Computed values

Compound, Symmetry, Case, Theory, Remark, Result, experiment
Si2TeS, "Cc, No. 9", "temperature: 900, bands: hse06, carriers: holes, doping: 19", strained cells' stresses (r2SCAN+rVV10), -, P-wave modulus (AMSET input) 48 GPa, -
RuTe2, Pa-3, -, r2SCAN, -, volume 22.3 A^3/atom, volume = 21.75 Å³/atom (diffraction)
TmZr2Te3, "P-62m, No. 189", -, r2SCAN+rVV10, 4f moments left out, net spin moment 0.00 μB per atom, -
VTc2Si, "P4/mmm, No. 123", -, PBEsol, -, formation energy per atom -0.47 eV atom⁻¹, -